DFT results

Within GGA-PBE, chalcopyrite CuBSe$_2$ (space group I-42d) is found to have a ΔH$_f$ of -0.11 eV per atom.
orthorhombic zinc molybdenum nitride (Zn$_3$MoN$_4$) (space group Pmn2$_1$) was studied in r2SCAN+rVV10, where its net magnetization equals 0.00 μ_B/atom.
Sr2NiOsO6 (space group Fm-3m) was studied in r2SCAN meta-GGA, where its site magnetic moment (max.) equals 1.73 μ_B, its magnetization equals 0.39 T, its modulus of the electron spin polarization P(E$_F$) equals 100 % and its magnetic energy difference ΔE = E$_{other}$ − E$_{FM}$ (lowest-energy other order) equals 42 meV per magnetic atom.
monoclinic Li-Ta-Pt compound LiTaPt$_2$ (space group Cm) was studied in r2SCAN meta-GGA, where its rigidity modulus equals 54 GPa and its modulus of elasticity in tension equals 136 GPa.
Within HSE06 hybrid DFT, orthorhombic cesium strontium thorium fluoride (CsSrThF$_7$) (space group Imm2) is found to have a computed smallest direct gap of 8.27 eV and a theoretical density of 4.86 g cm⁻³.
monoclinic Mn$_2$As$_2$O$_5$ (space group C2) was studied in r2SCAN+U, where its ΔH$_f$ equals -1.63 eV per atom.
rhombohedral SbBO$_3$ (space group R3c) was studied in HSE06 hybrid DFT, where its computed band gap equals 4.70 eV.
LiCo6SbN2 (space group Fm-3m) was studied in r2SCAN meta-GGA, where its theoretical density equals 7.78 g cm⁻³, its energy above the convex hull of competing phases equals 145 meV per atom, its E$_{coh}$ equals 4.18 eV per atom and its density of states at the Fermi energy equals 0.31 per eV per atom.
Experimentally, UAs (Fm-3m) has a formation enthalpy of -234.3 kJ/mol (298.15 K, National Bureau of Standards selected thermochemical value). B2 uranium monoarsenide was studied in GGA-PBE, where its ΔH$_f$ equals -0.59 eV per atom.
triclinic sodium lithium oxide (Na$_5$LiO$_3$) (space group P-1) was studied in GGA-PBE, where its ΔH$_f$ equals -1.27 eV per atom.
Na2HfTeO6 (space group P21/c) was studied in HSE06 hybrid DFT, where its volume equals 11.8 Å3/atom.
tetragonal lithium vanadium arsenide (LiVAs) (space group P4/nmm) was studied in r2SCAN meta-GGA, where its site magnetic moment (max.) equals 1.17 μ_B, its magnetization equals 0.00 T, its modulus of the electron spin polarization P(E$_F$) equals 0.0 % and its magnetic energy difference ΔE = E$_{other}$ − E$_{FM}$ (lowest-energy other order) equals -72 meV per magnetic atom.
Within r2SCAN, on the structure from HSEsol, of the electrons alone, at long wavelengths, orthorhombic Cu$_2$SiSe$_3$ (space group Cmc2$_1$) is found to have a refractive index n (r2SCAN) of 3.055 and a r²SCAN-calculated refractive index anisotropy Δn of 0.199.
Within r2SCAN+U, cubic potassium sodium chromium fluoride (K$_2$NaCrF$_6$) (space group Fm-3m) is found to have a net magnetization of 0.30 μ_B/atom.
Within r2SCAN meta-GGA, NaInSn3 (space group P2/m) is found to have a ΔH$_f$ of -0.10 eV per atom.
Within GGA-PBE, tetragonal La-Rh-Zn compound LaRh$_2$Zn$_2$ (space group I4/mmm) is found to have a net magnetization of 0.00 μ_B/atom.
Within r2SCAN+U+rVV10, B2 rubidium chloride is found to have a net magnetization of 0.00 μ_B/atom.
tetragonal calcium antimonide (Ca$_2$Sb) (space group I4/mmm) was studied in HSE06 hybrid DFT, where its computed smallest direct gap equals 0.62 eV.
hexagonal Au-In-Bi compound Au$_2$In$_2$Bi (space group P6$_3$/mmc) was studied in r2SCAN meta-GGA, where its theoretical density equals 11.21 g cm⁻³, its energy above the convex hull of competing phases equals 14 meV per atom, its E$_{coh}$ equals 2.98 eV per atom and its density of states at the Fermi energy equals 0.35 per eV per atom.
Within GGA-PBE, MgPt (space group Pm-3m) is found to have a net magnetization of 0.00 μ_B/atom.
monoclinic lithium silver oxide (Li$_2$Ag$_4$O$_3$) (space group C2/m) was studied in PBEsol, at 300 K with vibrations, where its atomic volume at room temperature with phonon contributions (PBEsol) equals 13.35 Å3/atom.
monoclinic CaSi$_2$CN$_2$ (space group Cc) was studied in r2SCAN meta-GGA, where its rigidity modulus equals 115 GPa and its modulus of elasticity in tension equals 288 GPa.
Within r2SCAN+rVV10, RbSbO2 (space group C2/c) is found to have a theoretical density of 4.92 g cm⁻³, an energy above the convex hull of competing phases of -41 meV per atom and an E$_{coh}$ of 4.01 eV per atom.
tetragonal thallium cobalt fluoride (TlCoF$_4$) (space group P4/mmm) was studied in r2SCAN+U, where its net magnetization equals 0.00 μ_B/atom.